First-principles data

Crystal & Space group & Case & Method & Remark & Result & measured \\
\hline
MnAu5 & P-62m & - & PET-OMat-S (machine-learned potential) & - & formation energy -0.07 eV per atom & - \\
GaN (gallium nitride) & R3m & +1.6% (0001) biaxial strain & PET-MAD-S 1.6 (machine-learned potential) & - & energy relative to the unstrained cell 7.620 meV/atom; mean in-plane stress, positive in tension 6.610 GPa & - \\
PbTiF$_6$ & Fm-3m & - & DFT (PBEsol) & without LO-TO splitting & highest zone-center phonon frequency 622 cm⁻¹ & - \\
LaHfGe & P4/nmm & - & optB86b-vdW & - & density of states within about 0.2 eV of the Fermi level 1.276 states/eV per atom & - \\
InGaBP$_3$ & Cm & - & DFT (r2SCAN) & without LO-TO splitting & highest zone-center phonon frequency 682 cm⁻¹ & - \\
GeS$_2$ (germanium disulfide) & I-42d & - & SevenNet-0 (machine-learned potential) & - & volume 25.1 Å³ per atom & volume = 22.88 Å³/atom (diffraction) \\
Cd$_4$SeO$_3$ & P-43m & - & PET-OMat-S (machine-learned potential) & - & volume 19.7 Å³ per atom & - \\
Cd$_3$HgSb$_4$As$_4$ & R3m & +3% (0001) biaxial strain & r2SCAN+D3(BJ)+SOC & - & density of states within about 0.4 eV of the Fermi level 0.382 states/eV per atom; mean in-plane stress, positive in tension 2.261 GPa & - \\